Calculated properties

Zn5S4Se [I-4m2] | DFT (r2SCAN) | calculated E_gap 2.44 eV
cesium gold manganese bromide (Cs2AuMnBr6) [I4/mmm] | HLE16 | calculated E_gap 0.28 eV
Ca5ZnPb3 intermetallic [P63/mcm], (11-20) slab, 9.4 Å film | hybrid DFT (HSE06) | calculated E_gap 0.00 eV
palladium tin fluoride (PdSnF6) [R-3m] | DFT-PBEsol | calculated E_gap 0.78 eV
gallium aluminum oxide (Ga2Al3O8) [C2/m], (100) slab, 13.5 Å film | hybrid DFT (HSE06) | calculated E_gap 0.00 eV
ordered Hf0.5Ti0.5SeTe [Cm] | HSE06+D3(BJ) | calculated E_gap 0.00 eV
CdCl2-type cobalt(II) chloride, freestanding sheet, 1 layer | DFT (LDA) | calculated E_gap 0.00 eV; vs experimental value: CoCl2 (R-3m): band gap 3.9 eV (film, 1 layer, scanning tunnelling spectroscopy at low temperature)
MgZrIrAl intermetallic [F-43m], (110) slab, 4.5 Å film | DFT-PBEsol | calculated E_gap 0.00 eV
(010) ordered InAs0.4Sb0.6 surface [Cm], 6.7 Å film | DFT (r2SCAN) | calculated E_gap 0.56 eV; vs experimental value: bulk InAs0.4Sb0.6 (alloy, F-43m): optical gap 0.1 eV (298 K, approximate composition of gap minimum; may be raised by Moss-Burstein shift, optical absorption)
SnAu [Pm-3m] | DFT-PBEsol | calculated E_gap 0.00 eV; vs experimental value: SnAu (B8_1, P63/mmc): band gap 0 eV (a metal, no gap)
lead tin sulfide (PbSnS2) [C2/m], (010) slab, 4.1 Å film | hybrid DFT (HSE06) | calculated E_gap 2.08 eV; vs experimental value: bulk PbSnS2 (Pnma): optical gap 1.05 eV
Zr4PtIn3 intermetallic [P4/mmm] | DFT (r2SCAN) | calculated E_gap 0.00 eV
potassium tetrachloroferrate(III) (KFeCl4) [P21/c], (001) slab, 14.6 Å film | HSEsol (remark: doubtful: the run may have ended in a false, metastable or unconverged electronic or spin state) | calculated E_gap 3.52 eV
Ga8Sn intermetallic [I4/mmm] | HSE12 | calculated E_gap 0.00 eV
TaTcIrAl intermetallic [F-43m] | hybrid DFT (HSE06) (remark: doubtful) | calculated E_gap 0.31 eV
iron silicide (Fe5Si) [P-3m1], (11-20) slab, 7.9 Å film | HSE12s | calculated E_gap 0.00 eV
BaAs2F8 [C2/m] | r²SCAN+D3(BJ) | calculated E_gap 5.05 eV
(100) SrCuSeF surface [P4/nmm], 8.0 Å film | DFT (LDA) | calculated E_gap 1.09 eV; vs experimental value: SrCuSeF (P4/nmm): optical gap 2.8 eV (at an unstated temperature, by optical transmission, on a film)
cadmium tin selenide (CdSn5Se6) [C2/m] | hybrid DFT (HSE06) | calculated E_gap 0.37 eV
WReS4, sheet | optB88-vdW | calculated E_gap 0.00 eV
(100) ordered In0.8Al0.2P0.2Sb0.8 surface [Imm2], 8.9 Å film | hybrid DFT (HSE06) | calculated E_gap 1.42 eV
Tl2LiAgBr2Cl2 [Pmm2] | B3PW91 | calculated E_gap 3.37 eV
MgYAuAg [F-43m] | MS1 | calculated E_gap 0.00 eV
MgSc5Ni4 intermetallic [P4/mmm], (110) slab, 6.7 Å film | DFT (r2SCAN) | calculated E_gap 0.00 eV